Ge2Si3 (R3m) was studied in GGA-PBE, where its unit-cell parameter a equals 3.949 angstrom and its c-axis lattice parameter equals 48.35 angstrom.
B2 TiZn (Pm-3m) was studied in GGA-PBEsol, where its unit-cell parameter a equals 3.098 angstrom, its ρ equals 6.322 g/cc, its nearest-neighbor distance averaged over all atoms equals 2.683 angstrom and its shortest interatomic distance equals 2.683 angstrom. In experiments on it, a = 3.146 Å (B2 (CsCl type)).
TiTaMo4 (Amm2) was studied in GGA-PBE, where its unit-cell parameter a equals 4.487 angstrom, its b-axis lattice constant equals 3.190 angstrom and its c-axis lattice parameter equals 13.54 angstrom.
chalcopyrite copper gallium telluride (I-42d) (with +1.6% equibiaxial strain applied parallel to (001)) was studied in GGA-PBE, where its unit-cell parameter a equals 6.193 angstrom and its c-axis lattice parameter equals 11.95 angstrom. In experiments on unstrained CuGaTe2 (chalcopyrite, I-42d), a = 6.013, c = 11.92 Å.
Within GGA-PBE, Cu2MgSnTe4 (I-4) is found to have a unit-cell parameter a of 6.261 angstrom and a c-axis lattice parameter of 12.53 angstrom.
Cu substituting for Zn in zinc-blende ZnSe (F-43m) (1 in 16) was studied in GGA-PBEsol, where its unit-cell parameter a equals 5.625 angstrom, its average bond length at the dopant site (4 nearest neighbors) equals 2.380 angstrom and its relative change in volume per atom equals -0.746 %.
The N_{O} defect (site 3 of 3) in ordered Hf0.4Zr0.6O2 (I4/mmm) (5% N doping) was studied in GGA-PBE, where its unit-cell parameter a equals 3.602 angstrom, its c-axis lattice parameter equals 25.81 angstrom, its average bond length at the dopant site (4 nearest neighbors) equals 2.232 angstrom and its relative change in volume per atom equals 0.986 %.
AsMg3Sb (Pmm2) was studied in GGA-PBEsol, where its unit-cell parameter a equals 4.609 angstrom, its b-axis lattice constant equals 4.368 angstrom, its c-axis lattice parameter equals 6.513 angstrom, its ρ equals 3.414 g/cc, its nearest-neighbor distance averaged over all atoms equals 2.722 angstrom and its mean interatomic distance between antimony and its 6 nearest neighbouring atoms equals 2.846 angstrom.
Within GGA-PBE, β-molybdenum disilicide (P6222) is found to have a unit-cell parameter a of 4.613 angstrom and a c-axis lattice parameter of 6.612 angstrom. Experimentally, it has a = 4.602, c = 6.57 Å (powder XRD).
Within r²SCAN, the Bi_{Sn} defect in S8Sn3Ti (R-3m) (1 in every 6 substituted) is found to have a unit-cell parameter a of 7.472 angstrom, a c-axis lattice parameter of 17.57 angstrom, an average bond length at the dopant site (6 nearest neighbors) of 2.712 angstrom and a relative change in volume per atom of 2.178 %.
Within rVV10, BaThBr6 (Pmma) (remark: doubtful: this method may have relaxed the cell to another structure than the given one) is found to have a unit-cell parameter a of 9.508 angstrom, a b-axis lattice constant of 4.592 angstrom and a c-axis lattice parameter of 11.61 angstrom.
Within GGA-PBEsol, MnP-type PdSi (Pnma) is found to have a unit-cell parameter a of 5.545 angstrom, a b-axis lattice constant of 3.452 angstrom, a c-axis lattice parameter of 6.077 angstrom, a ρ of 7.680 g/cc, a nearest-neighbor distance averaged over all atoms of 2.430 angstrom and a shortest interatomic distance of 2.430 angstrom. Experiment gives PdSi (Pnma) a = 5.599, b = 3.381, c = 6.133 Å (diffraction, on the paper's own axes) and a density of 7.62 g/cm³ (MnP type, X-ray density).
Within GGA-PBE, maslovite (BiPtTe) is found to have a unit-cell parameter a of 6.768 angstrom, a ρ of 11.39 g/cc, a nearest-neighbor distance averaged over all atoms of 2.789 angstrom and a shortest interatomic distance of 2.770 angstrom. In the lab, BiPtTe (maslovite, Pa-3) shows a density of 11.81 g/cm³.
Within r²SCAN, Zn substituting for Mn (site 1 of 2) in Mn3O4 (I41/amd) (8.33% Zn) (remark: not the ground state) is found to have a unit-cell parameter a of 5.778 angstrom, a c-axis lattice parameter of 9.390 angstrom, an average bond length at the dopant site (4 nearest neighbors) of 1.989 angstrom and a relative change in volume per atom of -1.053 %.
AlCo2Fe3 (P4/mmm) was studied in GGA-PBEsol, where its unit-cell parameter a equals 2.782 angstrom, its c-axis lattice parameter equals 8.662 angstrom, its ρ equals 7.738 g/cc, its nearest-neighbor distance averaged over all atoms equals 2.426 angstrom and its shortest interatomic distance equals 2.411 angstrom.
ordered In0.5Ga0.25Al0.25O (P-3m1) was studied in GGA-PBEsol, where its unit-cell parameter a equals 2.947 angstrom and its c-axis lattice parameter equals 12.99 angstrom.
Within GGA-PBEsol, CGeSiSn (P3m1) is found to have a unit-cell parameter a of 3.704 angstrom and a c-axis lattice parameter of 6.174 angstrom.
Within PBE+D3(BJ), the Te_{Se} defect (site 5 of 7) in ordered SnS0.25Se1.75 (P3m1) (1 in every 21 substituted) is found to have a unit-cell parameter a of 3.831 angstrom, a c-axis lattice parameter of 23.96 angstrom, an average bond length at the dopant site (3 nearest neighbors) of 2.901 angstrom and a relative change in volume per atom of 0.875 %.
Within r²SCAN, In substituting for Ga (4-fold site) in inverse spinel MgGa2O4 (Imma) (1 in 16) is found to have a unit-cell parameter a of 5.846 angstrom, a b-axis lattice constant of 5.925 angstrom, a c-axis lattice parameter of 8.282 angstrom, an average bond length at the dopant site (4 nearest neighbors) of 2.040 angstrom and a relative change in volume per atom of 1.506 %.
The Cd_{In} defect in AlAs3BIn (P3m1) (1 in every 4 substituted) was studied in GGA-PBE, where its unit-cell parameter a equals 3.887 angstrom, its c-axis lattice parameter equals 10.03 angstrom, its average bond length at the dopant site (4 nearest neighbors) equals 2.582 angstrom and its relative change in volume per atom equals -1.304 %.
Within PBE+D3(BJ), the As_{S} defect (next to 3 Mo) in MoS4Ta (P-6m2) (1 in every 16 substituted) is found to have a unit-cell parameter a of 3.240 angstrom, a c-axis lattice parameter of 11.88 angstrom, an average bond length at the dopant site (3 nearest neighbors) of 2.549 angstrom and a relative change in volume per atom of -0.219 %.
Within GGA-PBE, AlAs2Ga2Sb (P3m1) is found to have a unit-cell parameter a of 4.173 angstrom and a c-axis lattice parameter of 10.24 angstrom.
Within GGA-PBEsol, Si8Ti3V (C222) is found to have a unit-cell parameter a of 8.116 angstrom, a b-axis lattice constant of 8.450 angstrom and a c-axis lattice parameter of 4.722 angstrom.
Within GGA-PBE, As substituting for Ge (site 1 of 2) in Si3C2Ge (Pm) (1 in 4) is found to have a unit-cell parameter a of 5.991 angstrom, a b-axis lattice constant of 3.298 angstrom, a c-axis lattice parameter of 8.188 angstrom, an average bond length at the dopant site (4 nearest neighbors) of 2.331 angstrom and a relative change in volume per atom of 0.095 %.